{"formula": "GeAlSbSe", "sg": "P3m1", "xc": "SevenNet-0+D3(BJ) (machine-learned potential)", "Hill shear modulus [GPa]": 13.55, "E_VRH [GPa]": 36.90, "C11 [GPa]": 63.90, "C12 [GPa]": 31.80, "C13 [GPa]": 32.62, "C33 [GPa]": 81.09}
{"formula": "In2SbAlP3As", "sg": "Pm", "xc": "PET-MAD-S 1.6 (machine-learned potential)", "V/N [Å³ per atom]": 25.4}
{"formula": "zinc-blende boron nitride", "xc": "RPA@r2SCAN", "heat of formation [eV per atom]": -1.31, "measured": "formation enthalpy -266.9 kJ/mol (powder, 298.15 K, fluorine bomb calorimetry)"}
{"formula": "SrZnTeO5", "sg": "C2/c, monoclinic", "xc": "r2SCAN meta-GGA", "V/N [Å³ per atom]": 13.6}
{"formula": "Rh-Cd-Mg compound Rh2CdMg3", "sg": "Cmmm, orthorhombic", "xc": "r2SCAN meta-GGA", "remark": "without LO-TO splitting", "top zone-centre optical mode [cm^-1]": 316}
{"formula": "PbHgSSe", "sg": "P3m1, trigonal", "xc": "PET-OMAD-S (machine-learned potential)", "V/N [Å³ per atom]": 27.6}
{"formula": "IGZO (InGaZnO4)", "sg": "R3m, rhombohedral", "case": "-2% biaxial strain in the (0001) plane", "xc": "PET-OMat-S (machine-learned potential)", "average κ_L at 300 K [W/(m·K)]": 19.23, "phonon thermal conductivity perpendicular to the c-axis at 300 K [W/(m·K)]": 23.40, "lattice thermal conductivity κ_L along c at 300 K [W/(m·K)]": 10.88, "average lattice thermal conductivity of the isotopically pure crystal at 300 K [W/(m·K)]": 19.74}
{"formula": "Sc2Se2Te", "sg": "R-3m, rhombohedral", "xc": "r2SCAN+SOC", "remark": "doubtful: it includes the strain energy of another functional's geometry", "heat of formation [eV per atom]": -1.72}